At the DFT-PBEsol level, Pt2SrTi (Cmmm) shows an electronic DOS in a window of about ±0.4 eV centered on the Fermi energy of 0.669 states/eV per atom and a maximum zone-centre vibrational frequency of the computational cell of 259.1 cm^-1.
At the hybrid DFT (HSE06) level, CuNO3 (cuprous nitrate) (R-3c) shows a heat of formation of -0.24 eV per atom.
According to GAM, MgP2Pb (I-42d) has a volume of 26.9 A^3/atom.
At the AK13 level, IMgS2Sb (C2/m) shows a relative permittivity εr (electronic contribution, averaged over directions) of 5.885 and a direction-averaged n(0) of 2.426.
According to DFT-PBEsol, Be2SSe (I-42d) (at 12 GPa) has a volume of 13.9 A^3/atom.
According to DFT (r2SCAN), CoIn2Sc3 (P4/mmm) has a volume of 20.1 A^3/atom.
At the MS-PBEl level, HfTiMnRh (P4mm) shows a heat of formation of -0.64 eV per atom.
At the DFT-PBEsol level, LuN2OTa (Ima2) shows a polycrystalline transverse sound velocity of 3.141 km/s and a Debye temperature from elastic constants of 455.7 K.
According to optB86b-vdW, La2P2PdPt (P-6m2) has a volume of 20.9 A^3/atom.
At the DFT-PBEsol level, Ta2AsPO10 (P-4m2) shows a relative permittivity εr (electronic contribution, averaged over directions) of 4.244, a direction-averaged n(0) of 2.060 and a ne − no of 0.069.
According to DFT-PBEsol, NiPd4 (Immm) (on the lattice of Rh4Ni) has an electronic DOS in a window of about ±0.2 eV centered on the Fermi energy of 1.641 states/eV per atom, a spin polarization ratio near the Fermi energy of -45.82 % and a largest atomic spin magnetic moment of 0.886 Bohr magnetons.
At the DFT-PBEsol level, Al4CuRu (R-3m) shows an incompressibility of 111 GPa.
At the PET-OMat-S (machine-learned potential) level, Ge4Ni2Pd (R-3m) (+4.5% biaxial strain in the (0001) plane, other dimensions held) (remark: without LO-TO splitting) shows a highest-frequency Γ mode without LO–TO splitting of 218 cm^-1.
At the BEEF-vdW level, PdSn3Sr2 (Cm) shows a heat of formation of -0.61 eV per atom.
According to DFT (r2SCAN), hcp elemental iron (P63/mmc) has an electronic DOS in a window of about ±0.2 eV centered on the Fermi energy of 1.146 states/eV per atom and a mean magnitude of the group velocity on the Fermi surface of 3.840 10⁵ m/s.
According to DFT-PBEsol, AuCd-type MoPt (+2.4% shear strain between [010] and [001]) (remark: without LO-TO splitting) has a highest-frequency Γ mode without LO–TO splitting of 228 cm^-1.
At the PET-OMAD-S (machine-learned potential) level, GaPd4SnZn2 (P4/mmm) shows an incompressibility of 145 GPa.
At the DFT-PBEsol level, Co2MoNb2Ta (Fmm2) shows an electronic DOS in a window of about ±0.2 eV centered on the Fermi energy of 0.944 states/eV per atom, a shear modulus (VRH average) of 84.87 GPa, a modulus of elasticity (Hill average) of 227.6 GPa, a directionally averaged bare plasma frequency of 3.125 eV, a (ρλ)_avg over directions of 13.78 10⁻¹⁶ Ω m² and a Voigt-Reuss-Hill Poisson ratio ν_VRH of 0.341.
At the DFT-PBEsol level, N6Ti2Zn3Zr (P31m) shows a hole eff. mass (directional harmonic avg.) of 0.444 m_e, a shear modulus (VRH average) of 60.07 GPa, a modulus of elasticity (Hill average) of 163.6 GPa, a maximum zone-centre vibrational frequency of the computational cell of 687.0 cm^-1, an energy relative to the composition-weighted average of ZnZrN2 and ZnTiN2 in their P3m1 forms of 10.04 meV/atom and a Voigt-Reuss-Hill Poisson ratio ν_VRH of 0.361.
At the DFT-PBEsol level, Cd2PbSe2Te2Zn (Cm) shows a heat of formation of -0.40 eV per atom.
According to hybrid DFT (HSE06), Cu2InLaO4 (P-3m1) has a volume of 16.0 A^3/atom.
At the r2SCAN+rVV10 level, Co3LaPd2 (Cmmm) (-1% uniaxial strain along [010]) shows a volume of 16.0 A^3/atom.
According to DFT-PBEsol, Mn4Pd (I4/mmm) (remark: not the ground state) has a net magnetic moment μ of 0.46 μ_B/atom.
At the HSE06+D3(BJ) level, TeO3 (tellurium(VI) oxide) (Pnnm) shows a volume of 11.5 A^3/atom. In the lab, TeO3 (R-3c) shows a volume of 11.35 Å³/atom (diffraction).